Simulation summary

HISS predicts that the rhombohedral HKS(11-20) surface [R3m] (12.3 Å thin film) has a theoretical band gap of 4.55 eV.
LDA gives the orthorhombic Cu2Ti(010) surface [Cmcm] (4.5 Å thin film) a density of states within about 0.4 eV of the Fermi level of 0.818 states/eV per atom.
r²SCAN+rVV10 predicts that a vanadium-on-Mo substitution (next to 6 Se) in trigonal Mo3NbSe4Te4 [P3m1] (1 out of 9) has a density of states within about 0.4 eV of the Fermi level of 0.416 states/eV per atom.
LDA gives LiMnPt2Sn2 [P-4m2] (remark: doubtful: it includes the strain energy of another functional's geometry) an energy of mixing from LiPtSn and MnPtSn in the F-43m structure of 1.560 meV/atom.
HSE06 predicts that the tetragonal AgCd2GaO4(100) surface [I-42m] (12.8 Å thin film) (remark: doubtful: it includes the strain energy of another functional's geometry) has a surface energy of 1.13 J/m2.
rSCAN predicts that a 2D slab of hexagonal ordered GaTe0.5S0.5 [P6_3mc] (1-layer) (remark: doubtful) has an ionization potential of 5.11 eV.
r²SCAN gives the point defect Bi_{Si} in cubic Mn3Si [Fm-3m] (doped with 12.5% bismuth) (remark: doubtful: the cells may be in different spin or electronic states, so their differences needn't come from the stated change) a lattice constant a of 5.713 Å, a mean distance from the doped site to its 8 nearest neighbours of 2.597 Å and a change in volume per atom of 7.897 %.
PBEsol gives Fe4Co8SiGe3 [Pm-3m] a magnetic moment of 1.31 μB/atom.
PET-OMAD-S+D3(BJ) (machine-learned potential) gives the wurtzite AlP(11-20) surface [P6_3mc] (7.7 Å thin film) a surface energy of 1.21 J/m2.
HSE06+D3 gives a 2D slab of orthorhombic GeSSe [Pmm2] (1-layer) a theoretical smallest direct gap of 1.677 eV.
HISS predicts that monoclinic CoFeMn3NiPd2 [C2/m] (remark: doubtful: it includes the strain energy of another functional's geometry) has an energy of mixing from Fe4CoPd2Ni and Mn4CoPd2Ni in the I4/mmm structure of -46.22 meV/atom.
r²SCAN+rVV10 gives a neutral Ag vacancy (site 2 of 2) in Ag2MnAlS4 [I-4] (32-atom cell) (remark: doubtful: the average over energy may be far from the value at the Fermi level itself, and can even change the other way) a density of states within about 0.4 eV of the Fermi level of 0.366 states/eV per atom.
PBEsol gives the neutral point defect Cu_{Hf} in cubic AlCu4Hf [F-43m] (pure-element reservoirs, 48-atom supercell) (remark: doubtful) a formation energy of 0.40 eV.
MGGAC gives a neutral H interstitial in Ca4La2As3O2 [I4/mmm] (44-atom cell) (remark: doubtful) a density of states within about 0.4 eV of the Fermi level of 0.188 states/eV per atom.
PBEsol gives the neutral point defect Si_{Ge} (site 3 of 7) in trigonal ordered Ge1.75Si0.25C [P3m1] (pure-element reservoirs, 36-atom supercell) a formation energy of -0.69 eV.
HSE06 predicts that the tetragonal CaCo4Ge4La(101) surface [P4/mmm] (11.1 Å thin film) has a theoretical band gap of 0.00 eV.
r²SCAN gives the neutral point defect v_{Ca} (12-fold site) in cubic Ca4Cu [Pm-3m] (40-atom simulation cell) a mean outward shift of the defect site's first shell of neighbours of 0.000 Å and a largest shift of a host atom of 0.020 Å.
HISS predicts that the monoclinic ordered In0.4Al0.6P0.4As0.6(100) surface [C2] (4.5 Å thin film) has an electron affinity of 4.55 eV.
PBEsol gives orthorhombic Cu2Gd3O8Y [Amm2] a magnetic moment of 1.50 μB/atom.
PBEsol gives tetragonal NbSiY [I4/mmm] a density of states within about 0.2 eV of the Fermi level of 1.125 states/eV per atom, an elastic constant C11 of 137.2 GPa, an elastic constant C12 of 141.7 GPa, an elastic constant C13 of 59.40 GPa, an elastic constant C33 of 197.4 GPa and an elastic constant C44 of 67.58 GPa.
PBEsol predicts that tetragonal Cd2CuInS4 [I-42m] has a volume of 22.6 Å³/atom.
PBEsol gives Ba4PtAg2 [C2/m] (remark: without LO-TO splitting) a highest zone-center phonon of 116 cm-1.
LDA predicts that cubic AlFe [Pm-3m] has a density of states within about 0.4 eV of the Fermi level of 1.199 states/eV per atom, a spin polarisation near the Fermi level of -48.49 % and a largest spin moment on one atom of 0.648 μB. Measurements on it find an ordered moment of 0 μB (for Fe).
PBEsol gives hexagonal ordered Zr2CTe0.5Se0.5 [P-6m2] (remark: without LO-TO splitting) a highest zone-center phonon of 547 cm-1.